Ga2S3 (digallium trisulfide) (Imm2, orthorhombic) / r2SCAN (remark: doubtful: two programs disagree under PBEsol) / mean phonon thermal conductivity κph at a temperature of 300 K 13.63 W/(m·K) / directionally averaged lattice thermal conductivity at room temperature without isotope scattering 13.90 W/(m·K)
ordered MgS0.5Te0.5 (P3m1, trigonal), at a pressure of 1 GPa / PET-OMAD-S (machine-learned potential) / mean phonon thermal conductivity κph at a temperature of 300 K 7.062 W/(m·K) / in-plane (⊥ c) lattice thermal conductivity at room temperature 7.625 W/(m·K) / c-axis κ_lat at room temperature 5.937 W/(m·K) / directionally averaged lattice thermal conductivity at room temperature without isotope scattering 7.260 W/(m·K)
vacancy-ordered double perovskite caesium hexachloroplatinate (Fm-3m, cubic), at a pressure of 3 GPa / PET-OMat-S (machine-learned potential) / mean phonon thermal conductivity κph at a temperature of 300 K 1.246 W/(m·K) / directionally averaged lattice thermal conductivity at room temperature without isotope scattering 1.264 W/(m·K)
ordered Mg0.75Zn0.25O (Pm-3m, cubic) / PET-OMat-S (machine-learned potential) / mean phonon thermal conductivity κph at a temperature of 300 K 15.61 W/(m·K) / directionally averaged lattice thermal conductivity at room temperature without isotope scattering 16.16 W/(m·K)
Si2N2O (disilicon dinitride oxide) (Cmc2_1, orthorhombic), +0.8% biaxial strain parallel to (100) / PET-MAD-S 1.6 (machine-learned potential) / mean phonon thermal conductivity κph at a temperature of 300 K 76.09 W/(m·K) / directionally averaged lattice thermal conductivity at room temperature without isotope scattering 77.36 W/(m·K)
InAl2P2As (I-4m2), -3.6% uniaxial strain along [110] / PET-OMAD-S (machine-learned potential) / mean phonon thermal conductivity κph at a temperature of 300 K 23.43 W/(m·K) / in-plane (⊥ c) lattice thermal conductivity at room temperature 26.70 W/(m·K) / directionally averaged lattice thermal conductivity at room temperature without isotope scattering 23.48 W/(m·K)
tetragonal rutile tin(IV) oxide, under uniaxial strain of -3% in the [110] direction / PET-OMAD-S (machine-learned potential) / mean phonon thermal conductivity κph at a temperature of 300 K 33.18 W/(m·K) / in-plane (⊥ c) lattice thermal conductivity at room temperature 28.98 W/(m·K) / c-axis κ_lat at room temperature 41.57 W/(m·K) / directionally averaged lattice thermal conductivity at room temperature without isotope scattering 34.67 W/(m·K); vs observed: unstrained SnO2 (P42/mnm): thermal conductivity 30.3 W/(m K) (ceramic, 311 K, 98% SnO2, bulk density 6.62 g/cm3), thermal conductivity 98 W/(m K) (along c, 300 K); unstrained SnO2 (rutile, P42/mnm): thermal conductivity 55 W/(m K) (in the basal plane)
SnSi2C3 (Imm2, orthorhombic) / r2SCAN / mean phonon thermal conductivity κph at a temperature of 300 K 133.2 W/(m·K) / directionally averaged lattice thermal conductivity at room temperature without isotope scattering 158.5 W/(m·K)
ordered Ba0.5Sr0.5Cl2 (P4/mmm, tetragonal) / PET-MAD-S 1.6 (machine-learned potential) / mean phonon thermal conductivity κph at a temperature of 300 K 1.884 W/(m·K) / in-plane (⊥ c) lattice thermal conductivity at room temperature 1.974 W/(m·K) / c-axis κ_lat at room temperature 1.704 W/(m·K) / directionally averaged lattice thermal conductivity at room temperature without isotope scattering 1.895 W/(m·K)
MgSrSi (F-43m, cubic) / PET-OMat-S (machine-learned potential) / mean phonon thermal conductivity κph at a temperature of 300 K 2.722 W/(m·K) / directionally averaged lattice thermal conductivity at room temperature without isotope scattering 2.738 W/(m·K)
TiSi3C4 (P3m1), +1.6% uniaxial strain along [0001] / PET-OMAD-S (machine-learned potential) / mean phonon thermal conductivity κph at a temperature of 300 K 132.6 W/(m·K) / in-plane (⊥ c) lattice thermal conductivity at room temperature 169.9 W/(m·K) / c-axis κ_lat at room temperature 57.97 W/(m·K) / directionally averaged lattice thermal conductivity at room temperature without isotope scattering 148.6 W/(m·K)
ordered In0.25Ga0.25Al0.5Sb (P-4m2, tetragonal), at a pressure of 1 GPa / r2SCAN / mean phonon thermal conductivity κph at a temperature of 300 K 19.82 W/(m·K) / in-plane (⊥ c) lattice thermal conductivity at room temperature 21.63 W/(m·K) / c-axis κ_lat at room temperature 16.22 W/(m·K) / directionally averaged lattice thermal conductivity at room temperature without isotope scattering 20.05 W/(m·K)
AlN (F-43m) / r2SCAN / mean phonon thermal conductivity κph at a temperature of 300 K 302.4 W/(m·K) / directionally averaged lattice thermal conductivity at room temperature without isotope scattering 303.0 W/(m·K); vs observed: AlN (wurtzite, P63mc): thermal conductivity 180 W/(m K) (ceramic)
Mg3NBi (Pm-3m, cubic), at a pressure of 5 GPa / PET-OMat-S+D3(BJ) (machine-learned potential) / mean phonon thermal conductivity κph at a temperature of 300 K 8.026 W/(m·K) / directionally averaged lattice thermal conductivity at room temperature without isotope scattering 8.243 W/(m·K)
TaNO (I41md) / PET-OMAD-S (machine-learned potential) / mean phonon thermal conductivity κph at a temperature of 300 K 9.074 W/(m·K) / in-plane (⊥ c) lattice thermal conductivity at room temperature 11.45 W/(m·K) / c-axis κ_lat at room temperature 4.325 W/(m·K) / directionally averaged lattice thermal conductivity at room temperature without isotope scattering 9.077 W/(m·K)
ordered Ge0.25Si0.75 (P3m1, trigonal), at a pressure of 4 GPa / PET-MAD-S 1.6 (machine-learned potential) / mean phonon thermal conductivity κph at a temperature of 300 K 90.58 W/(m·K) / in-plane (⊥ c) lattice thermal conductivity at room temperature 99.98 W/(m·K) / c-axis κ_lat at room temperature 71.78 W/(m·K) / directionally averaged lattice thermal conductivity at room temperature without isotope scattering 103.2 W/(m·K); vs observed: Ge0.25Si0.75 (alloy, amorphous): thermal conductivity 0.76 W/(m K) (film, differential 3-omega), thermal conductivity 0.76 W/(m K) (298 K, sputtered film, out-of-plane)
defect stannite zinc indium selenide / PET-MAD-S 1.6 (machine-learned potential) / mean phonon thermal conductivity κph at a temperature of 300 K 5.677 W/(m·K) / in-plane (⊥ c) lattice thermal conductivity at room temperature 5.561 W/(m·K) / c-axis κ_lat at room temperature 5.909 W/(m·K) / directionally averaged lattice thermal conductivity at room temperature without isotope scattering 5.785 W/(m·K)
Mg5ZnO6 (P4/mmm) / PET-MAD-S 1.6 (machine-learned potential) / mean phonon thermal conductivity κph at a temperature of 300 K 20.24 W/(m·K) / in-plane (⊥ c) lattice thermal conductivity at room temperature 22.75 W/(m·K) / c-axis κ_lat at room temperature 15.23 W/(m·K) / directionally averaged lattice thermal conductivity at room temperature without isotope scattering 21.39 W/(m·K)
alpha-elemental tin / r2SCAN / mean phonon thermal conductivity κph at a temperature of 300 K 23.75 W/(m·K) / directionally averaged lattice thermal conductivity at room temperature without isotope scattering 25.18 W/(m·K); vs observed: Sn (β (white), I41/amd): thermal conductivity 62.8 W/(m K) (293 K)
B3N2P (I-4m2, tetragonal), -0.75% biaxial strain parallel to (110) / r2SCAN (remark: doubtful) / mean phonon thermal conductivity κph at a temperature of 300 K 189.1 W/(m·K) / in-plane (⊥ c) lattice thermal conductivity at room temperature 211.4 W/(m·K) / directionally averaged lattice thermal conductivity at room temperature without isotope scattering 209.6 W/(m·K)
Ba2AlTaO6 (barium aluminum tantalate) (Fm-3m, cubic), under uniaxial strain of +1.5% in the [001] direction / PET-OMAD-S+D3(BJ) (machine-learned potential) / mean phonon thermal conductivity κph at a temperature of 300 K 9.170 W/(m·K) / in-plane (⊥ c) lattice thermal conductivity at room temperature 9.374 W/(m·K) / c-axis κ_lat at room temperature 8.763 W/(m·K) / directionally averaged lattice thermal conductivity at room temperature without isotope scattering 9.209 W/(m·K)
chalcopyrite silver aluminum disulfide (I-42d, tetragonal) / PET-MAD-S 1.6 (machine-learned potential) / mean phonon thermal conductivity κph at a temperature of 300 K 1.321 W/(m·K) / in-plane (⊥ c) lattice thermal conductivity at room temperature 1.400 W/(m·K) / c-axis κ_lat at room temperature 1.163 W/(m·K) / directionally averaged lattice thermal conductivity at room temperature without isotope scattering 1.326 W/(m·K)
MgNaP (P4/nmm, tetragonal) / PET-OMat-S (machine-learned potential) / mean phonon thermal conductivity κph at a temperature of 300 K 2.060 W/(m·K) / in-plane (⊥ c) lattice thermal conductivity at room temperature 2.423 W/(m·K) / c-axis κ_lat at room temperature 1.333 W/(m·K) / directionally averaged lattice thermal conductivity at room temperature without isotope scattering 2.082 W/(m·K)
ZnNaP (P4/nmm, tetragonal) / PET-OMat-S (machine-learned potential) / mean phonon thermal conductivity κph at a temperature of 300 K 2.389 W/(m·K) / in-plane (⊥ c) lattice thermal conductivity at room temperature 2.674 W/(m·K) / c-axis κ_lat at room temperature 1.819 W/(m·K) / directionally averaged lattice thermal conductivity at room temperature without isotope scattering 2.408 W/(m·K)
NaIrS2 (P-3m1) / r2SCAN / mean phonon thermal conductivity κph at a temperature of 300 K 16.59 W/(m·K) / in-plane (⊥ c) lattice thermal conductivity at room temperature 23.52 W/(m·K) / c-axis κ_lat at room temperature 2.729 W/(m·K) / directionally averaged lattice thermal conductivity at room temperature without isotope scattering 16.71 W/(m·K)
AlAgGeO4 (I-4, tetragonal) / PBEsol (remark: doubtful) / mean phonon thermal conductivity κph at a temperature of 300 K 2.200 W/(m·K)
ordered Zn0.5Cd0.5GeAs2 (I-4, tetragonal) / PET-OMat-S (machine-learned potential) / mean phonon thermal conductivity κph at a temperature of 300 K 7.194 W/(m·K) / in-plane (⊥ c) lattice thermal conductivity at room temperature 7.329 W/(m·K) / c-axis κ_lat at room temperature 6.925 W/(m·K) / directionally averaged lattice thermal conductivity at room temperature without isotope scattering 7.309 W/(m·K)
SnC (tin monocarbide) (P4_2/mnm, tetragonal) / PET-OMat-S (machine-learned potential) / mean phonon thermal conductivity κph at a temperature of 300 K 102.8 W/(m·K) / in-plane (⊥ c) lattice thermal conductivity at room temperature 90.89 W/(m·K) / c-axis κ_lat at room temperature 126.5 W/(m·K) / directionally averaged lattice thermal conductivity at room temperature without isotope scattering 132.7 W/(m·K)
HfO2 (hafnium dioxide) (P4_2/nmc, tetragonal), -2.4% biaxial strain parallel to (001) / PET-OMAD-S (machine-learned potential) / mean phonon thermal conductivity κph at a temperature of 300 K 6.314 W/(m·K) / in-plane (⊥ c) lattice thermal conductivity at room temperature 7.009 W/(m·K) / c-axis κ_lat at room temperature 4.924 W/(m·K) / directionally averaged lattice thermal conductivity at room temperature without isotope scattering 6.323 W/(m·K); vs observed: unstrained HfO2 (phase not stated): thermal conductivity 1.7 W/(m K) (typical insulator ceramic), thermal conductivity 1.7 W/(m K) (298 K, typical insulator ceramic, specific gravity 9.0), thermal conductivity 1.1 W/(m K) (298 K)
MgAs2 (I4_122, tetragonal), at a pressure of 3 GPa / PET-MAD-S 1.6 (machine-learned potential) / mean phonon thermal conductivity κph at a temperature of 300 K 5.244 W/(m·K) / in-plane (⊥ c) lattice thermal conductivity at room temperature 4.539 W/(m·K) / c-axis κ_lat at room temperature 6.653 W/(m·K) / directionally averaged lattice thermal conductivity at room temperature without isotope scattering 5.277 W/(m·K)
GaMgLiO3 (Imm2, orthorhombic) / r2SCAN / mean phonon thermal conductivity κph at a temperature of 300 K 15.20 W/(m·K) / directionally averaged lattice thermal conductivity at room temperature without isotope scattering 15.38 W/(m·K)
Zn2SiO4 (zinc orthosilicate) (I-42m, tetragonal), at a pressure of 12 GPa / PET-OMat-S+D3(BJ) (machine-learned potential) / mean phonon thermal conductivity κph at a temperature of 300 K 9.129 W/(m·K) / in-plane (⊥ c) lattice thermal conductivity at room temperature 8.141 W/(m·K) / c-axis κ_lat at room temperature 11.11 W/(m·K) / directionally averaged lattice thermal conductivity at room temperature without isotope scattering 9.300 W/(m·K)